First-principles data

## orthorhombic MgNiTh$_2$N$_4$ (Pmm2), [001], [100] shear strain component = +1.5%
GGA-PBEsol results
remark: without LO-TO splitting
highest optical phonon frequency at Γ: 611 1/cm

## triclinic Ba$_2$Te$_2$SeS (P1)
GGA-PBEsol results
remark: without LO-TO splitting
highest optical phonon frequency at Γ: 199 1/cm

## monoclinic magnesium metavanadate (C2/m), under biaxial strain of +0.8% in the (001) plane
r²SCAN results
remark: doubtful: this method may have relaxed the cell to another structure than the given one; without LO-TO splitting
highest optical phonon frequency at Γ: 1014 1/cm
experiment: unstrained MgV2O6 (C2/m): highest zone-centre phonon 925 cm⁻¹ (powder, Raman)

## triclinic Sb$_2$AsBi$_9$ (P1)
rVV10 results
remark: without LO-TO splitting
highest optical phonon frequency at Γ: 144 1/cm

## hexagonal dihafnium sulfide (P6$_3$/mmc), under biaxial strain of -1.2% in the (10-10) plane
MACE-MPA-0 (machine-learned potential) results
remark: without LO-TO splitting
highest optical phonon frequency at Γ: 286 1/cm

## orthorhombic YScPdAg (Amm2)
PET-OMat-S (machine-learned potential) results
remark: without LO-TO splitting
highest optical phonon frequency at Γ: 202 1/cm

## tetragonal PdNiSn (P4/nmm)
SevenNet-l3i5 (machine-learned potential) results
remark: without LO-TO splitting
highest optical phonon frequency at Γ: 235 1/cm

## trigonal Ti$_3$WC$_2$As$_2$ (P3m1)
PET-OMat-S (machine-learned potential) results
remark: without LO-TO splitting
highest optical phonon frequency at Γ: 626 1/cm

## NaGeO6I (P312), -3% biaxial strain in the (0001) plane
HSE results
remark: without LO-TO splitting
highest optical phonon frequency at Γ: 766 1/cm

## orthorhombic ordered Cd$_{0.25}$Zn$_{0.75}$Te (Pmm2)
r²SCAN results
remark: without LO-TO splitting
highest optical phonon frequency at Γ: 184 1/cm

## orthorhombic CdZn$_2$S$_2$Se (C222)
Stillinger-Weber (force field) results
remark: doubtful: it relaxed to a cell whose proportions differ from the given one's by over 8%; without LO-TO splitting
highest optical phonon frequency at Γ: 381 1/cm

## Heusler Co2MnGa (Fm-3m), +1.6% uniaxial strain along [110]
r²SCAN results
remark: without LO-TO splitting
highest optical phonon frequency at Γ: 280 1/cm
experiment: Co2MnGa (Fm-3m): highest zone-centre phonon 260 cm⁻¹ (film, room-temperature infrared reflectance and transmittance)

## monoclinic VBiO$_5$ (C2/c)
GGA-PBEsol results
remark: without LO-TO splitting
highest optical phonon frequency at Γ: 881 1/cm

## SrTa2O6 (P-31m)
PET-OMAD-S (machine-learned potential) results
remark: without LO-TO splitting
highest optical phonon frequency at Γ: 737 1/cm

## cubic Co$_2$LiSn (Fm-3m)
HSE12s results
remark: doubtful: a missing or small moment may come from starting with too little spin, or none; without LO-TO splitting
highest optical phonon frequency at Γ: 439 1/cm

## monoclinic BiGaSe$_2$Te (P2$_1$/m), under 3 GPa pressure
rVV10 results
remark: without LO-TO splitting
highest optical phonon frequency at Γ: 217 1/cm